Calculated properties

r²SCAN+rVV10 predicts that tetragonal TaRu(101) on cubic HfN(100) has a W_sep of 3.08 J m⁻², a smallest cross-interface atomic separation of 2.34 Å and a work function difference (TaRu minus HfN) of 2.54 eV.
DFT-r2SCAN gives the YSi/ZnSe(110) contact a γ_int of -1.30 J m⁻².
r²SCAN+rVV10 with HSE06 band edges gives a face-centered cubic Pt(100) contact on tetragonal BiOCl(001), coincidence cell 2 (remark: this method failed a lab check: a barrier's change between two metals on one substrate) an n-type barrier height of 0.0247 eV and a p-type barrier height of 3.34 eV.
r²SCAN+rVV10 with HSE06 band edges gives a tetragonal CrO₂(100) contact on TiO₂(100) (P4₂/mnm) (remark: this method failed a lab check: a barrier's change between two metals on one substrate) an n-type barrier height of 2.26 eV and a p-type barrier height of 1.11 eV.
r²SCAN+rVV10 gives the Pd(001)/spinel-type MgGa₂O₄(001) interface an interfacial spacing d of 2.22 Å.
r²SCAN+rVV10 gives P42/mnm TaO2(100) on Pmc21 AlGaN2(100) [wurtzite (11-20)] a smallest cross-interface atomic separation of 1.75 Å and an interface dipole Δ of 1.52 eV.
r²SCAN+rVV10 predicts that cubic HfC(100) on hexagonal Ti₂AlC(0001) has a W_sep of 3.27 J m⁻², a smallest cross-interface atomic separation of 2.28 Å and a work function difference (HfC minus Ti₂AlC) of -0.686 eV.
r²SCAN+rVV10 with HSE06 band edges gives a bct In(110) contact on InSe(0001) (P6₃/mmc) (remark: this method failed a lab check: a barrier's change between two metals on one substrate) an n-type barrier height of -0.142 eV and a p-type barrier height of 1.26 eV.
DFT-r2SCAN predicts that Zr₂Hf₂MgCa₃O₁₂ (space group P4₂/n) has a total magnetic moment per atom of 0.0 μB/atom.
r²SCAN+rVV10 with HSE06 band edges gives a hexagonal LaGa₂(101̄1) contact on cubic NaF(100) (remark: this method failed a lab check: a barrier's change between two metals on one substrate) an n-type barrier height of 2.30 eV and a p-type barrier height of 6.54 eV.
r²SCAN+rVV10 gives body-centered cubic Li(100) on tetragonal FeNi(001) a W_sep of 2.28 J m⁻², a smallest cross-interface atomic separation of 2.54 Å and a work function difference (Li minus FeNi) of -1.54 eV.
r²SCAN+rVV10 with HSE06 band edges gives a cubic TiN(100) contact on orthorhombic SrHfO₃(010) (remark: this method failed a lab check: a barrier's change between two metals on one substrate) an n-type barrier height of 1.37 eV and a p-type barrier height of 4.37 eV.
r²SCAN+rVV10 with HSE06 band edges gives Pnma Co2Si(001) on Pnna BiTaO4(010) (remark: this method failed a lab check: a barrier's change between two metals on one substrate) an n-type barrier height of 1.73 eV and a p-type barrier height of 2.48 eV.
r²SCAN+rVV10 predicts that body-centered cubic Mo(100) on cubic BaZrO₃(100) has a smallest cross-interface atomic separation of 2.05 Å and an interface dipole Δ of 1.39 eV.
DFT-r2SCAN gives D022 tantalum trialuminide (space group I4/mmm) a volume per atom of 16 A^3/atom. As measured, it has a volume of 15.75 Å³/atom (293 K, diffraction).
DFT-r2SCAN predicts that cubic spinel zinc indate (partner: Ag(001)) has a work of adhesion at the interface with Ag(001) calculated with the r2SCAN functional of 0.71 J m⁻².
r²SCAN with HSE06's edges predicts that indium monotelluride (space group Fm3̄m) has an electron Schottky barrier at the interface with SrTiO₃(001) from r2SCAN using HSE06 band edges of 1.41 eV and a hole injection barrier EF − E_VBM at the junction with SrTiO₃(001) (r2SCAN, HSE06-corrected band edges) of 1.93 eV.
r²SCAN+rVV10 with HSE06 band edges gives the SiO₂(100) (P4₁2₁2)/cubic CaO(100) interface, coincidence cell 2 an Ev(SiO₂) - Ev(CaO) of -1.48 eV and an Ec(SiO₂) - Ec(CaO) of 0.766 eV.
r²SCAN+rVV10 with HSE06 band edges gives ML WSSe (S side down) contacted by Pt₃Sn(111) (remark: this method failed a lab check: a barrier's change between two contacts, against spectra) an n-type barrier height of 0.819 eV and a p-type barrier height of 1.11 eV.
r²SCAN+rVV10 predicts that Pm-3m FeRh(100) on Fm-3m MgO(100), fit 2 (remark: this method failed a lab check: work of separation) has a W_sep of 1.07 J m⁻².
HSE06 with spin-orbit coupling where it matters, at 300 K gives Cd₈Tl₅Te₅F₁₁ (space group P4̄m2) (carriers: holes) a valence-band DOS effective mass md* from HSE06 of 2.47 m_e.
r²SCAN+rVV10 with HSE06 band edges gives I41/amd LuPO4(100) on I41/amd HfSiO4(100) an Ev(LuPO₄) - Ev(HfSiO₄) of -0.132 eV and an Ec(LuPO₄) - Ec(HfSiO₄) of 0.868 eV.
DFT-r2SCAN gives Al₃Ir (space group P6₃/mmc) a bulk modulus K of 165 GPa.
r²SCAN+rVV10 gives I4/mmm In(110) on P-3m1 Rb2PtC2(10-10) (remark: this method failed a lab check: work of separation) a W_sep of 0.513 J m⁻².